Computed values

YBi2TaO7 (space group Imma); r2SCANh; volume per atom: 14.2 A^3/atom
Na2CdSn (space group P63/mmc); optB86b-vdW; volume per atom: 27.3 A^3/atom; vs measured: volume = 27.25 Å³/atom (diffraction)
BaAg2Sn2 (space group I4/mmm); r2SCAN; volume per atom: 27.1 A^3/atom; vs measured: volume = 26.26 Å³/atom (diffraction)
NaZn4As3 (space group R-3m); r2SCAN; volume per atom: 20.2 A^3/atom; vs measured: volume = 20.61 Å³/atom (200 K, diffraction)
LuRhIn (space group Pnma); r2SCAN; volume per atom: 20.3 A^3/atom; vs measured: volume = 20.16 Å³/atom (diffraction)
Sc2GeN (space group P63/mmc); r2SCAN; volume per atom: 15.3 A^3/atom
Ge15RuTe8Se8 (space group P1); r2SCAN; volume per atom: 25.3 A^3/atom
SmMoO4F (space group P21/c); HSE06; volume per atom: 14.8 A^3/atom
Ca12RuV7O32 (space group P1); r2SCAN; volume per atom: 12.7 A^3/atom
PbNb15N20 (space group Cm); r2SCAN; volume per atom: 11.7 A^3/atom
Ba8Pt5 (space group Amm2); r2SCAN; volume per atom: 35.1 A^3/atom
PtS (space group P42/m); HSE06; volume per atom: 17.1 A^3/atom; vs measured: PtS (P42/mmc): volume = 18.36 Å³/atom (diffraction)